Simulation summary

- pyrochlore Sm2Sn2O7: DFT-r2SCAN B_0 185 GPa [experiment: bulk modulus = 193.8 GPa (powder, ultrasonic resonance)]
- NdMn6Ge6 (P6/mmm): DFT-r2SCAN B_0 119 GPa
- Zr2CoNi (Amm2): DFT-r2SCAN B_0 138 GPa
- Zr3BiN (Cmcm): DFT-r2SCAN B_0 131 GPa